First-principles data

Task: estimate the DFT (r2SCAN) result for La3Pd4 in R-3.
Answer: ρ 8.50 g cm⁻³, formation energy ΔEcp relative to the most competing phases 8 meV/atom, atomisation energy per atom 4.88 eV atom⁻¹ and N(EF) 0.60 per eV per atom

Q: What does DFT (r2SCAN) give for Cu₂CdGeTe₃Se in Cm?
A: The ρ is 5.91 g cm⁻³, the formation energy ΔEcp relative to the most competing phases is 23 meV/atom and the atomisation energy per atom is 3.03 eV atom⁻¹.

Task: estimate the DFT (r2SCAN) result for a neutral Ga vacancy in spinel ZnGa2O4 in Fd-3m.
Answer: change in total cell magnetization due to one vacancy 1 Bohr magnetons

When PtGe2 (Pnnm) is measured, the volume is 17.39 Å³/atom (diffraction).
Q: What does r²SCAN, at 300 K with vibrations give for PtGe₂ (platinum germanide) in Pnnm?
A: The V(300 K) from r2SCAN with phonon contributions is 17.97 Å³/atom.